DFT results

Calculations on alpha-caesium chloride in Pm-3m, no. 221 ((001)-plane biaxial strain: +0.5%) with PBE0 yield a computed direct band gap of 7.024 eV. In the lab, unstrained CsCl (Pm-3m) shows a band gap of 8.3 eV.

Calculations on α-WSnO4 ((100)-plane biaxial strain: +2%) with HSE06@PBE yield a computed direct band gap of 2.030 eV. In the lab, unstrained WSnO4 (β (cubic), P213) shows a band gap of 2.7 eV (direct, approximate).

Calculations on orthorhombic germanous oxide in Cmc21, no. 36 (at a pressure of 4 GPa) with HSE06 yield a computed direct band gap of 2.851 eV.

Calculations on tetragonal Cd3SeTe2 in I-4m2, no. 119 (at a pressure of 3 GPa) with GLLB-SC yield a computed direct band gap of 1.465 eV.

Calculations on rhombohedral In4Al3P3As4 in R3m, no. 160 (+1% biaxial strain in (0001), no Poisson relaxation) with PBE yield a computed direct band gap of 0.191 eV.

With mBJ, we obtain for monoclinic LiNa7O4 in C2/m, no. 12 a computed direct band gap of 4.175 eV.

Calculations on Zn2SnSiO6 in R3 with PBE yield a computed direct band gap of 2.283 eV.

With HSE06, we obtain for hexagonal Si4C3Ge in P63mc, no. 186 (-4.5% [0001] uniaxial strain) a computed direct band gap of 0.283 eV.

With rev-vdW-DF2, we obtain for trigonal elemental selenium in P3221, no. 154 (-0.75% [11-20] uniaxial strain) (remark: doubtful: it relaxed to a cell whose proportions differ from the given one's by over 8%) a computed direct band gap of 0.482 eV. As measured, unstrained Se (P3221) has a smallest direct gap of 1.95 eV (at an unstated temperature).

With LDA, we obtain for monoclinic zinc germanium dinitride in P21/c, no. 14 a computed direct band gap of 1.510 eV. In the lab, ZnGeN2 (Pna21) shows a band gap of 3.4 eV (direct).

With HSE06, we obtain for a sheet of PtSe2 a computed direct band gap of 2.093 eV.

With r2SCAN, we obtain for Sn2CO6 in C222 a computed direct band gap of 2.401 eV.

Calculations on trigonal ScCu2GaO4 in P-3m1, no. 164 (at a pressure of 6 GPa) with r2SCAN0 (remark: doubtful: the step to a band edge, which was taken from another method's bands, may not hold here) yield a computed direct band gap of 4.811 eV.

With r2SCAN+D3(BJ), we obtain for trigonal In4Al2P3As3 in P3m1, no. 156 a computed direct band gap of 0.866 eV.

Calculations on tetragonal Hf3TiO8 in P-4m2, no. 115 (at the lattice parameters of Hf3ZrO8) with GW (G₀W₀@PBE) yield a computed direct band gap of 3.943 eV.

With HSE06@PBE, we obtain for tetragonal mercury monobromide in I4/mmm, no. 139 (+2.25% [110]/[001] shear strain) a computed direct band gap of 3.347 eV.